NaIrBi [I4/mmm] by r2SCAN+rVV10 => computed bandgap energy 0.00 eV
cesium ditungstate (010) [Cmce] by r2SCAN+U+rVV10 => surface formation energy 0.28 J/m2
MgInSbTe [Pmn2_1] by hybrid DFT (HSE06) => computed minimum direct band gap 1.50 eV, computed Eg^SOC 1.35 eV
double perovskite Ba2MnMoO6 by r2SCAN+U => cell volume per atom 13.8 A^3/atom [observed: volume = 13.69 Å³/atom (diffraction)]
NiPdSi2 [P2_1/m], H at an interstitial site (H_{i}) by DFT (r2SCAN) => total magnetic moment of the cell with one extra H atom relative to the pristine cell 0.00 μB
ReAu3AlSi [P4/nmm] by DFT (r2SCAN) => formation enthalpy -0.28 eV/atom
2H-niobium diselenide by r2SCAN+rVV10 (remark: the magnetic order is undecided) => magnetic moment per atom 0.29 μ_B/atom
HfW3Cl10 [R-3] by r2SCAN+rVV10 => crystallographic density Dx 4.51 g/cc, energy relative to competing phases 27 meV atom⁻¹, atomisation energy per atom 4.55 eV/atom
Ba2CaSeO6 (111) [Fm-3m] by DFT (r2SCAN) => surface formation energy 1.24 J/m2
Cd2SF2 [P-3m1] by DD-r2SCANH with spin-orbit coupling => DD-r2SCANH minimum direct gap minus fundamental gap 0.02 eV
RuIr [R-3m] by DFT (r2SCAN) => crystallographic density Dx 17.56 g/cc, energy relative to competing phases 29 meV atom⁻¹, atomisation energy per atom 6.73 eV/atom, density of states at the Fermi level 0.85 per eV per atom
BaNi5Ga3 [P-6m2] by DFT (r2SCAN) => magnetic moment per atom 0.00 μ_B/atom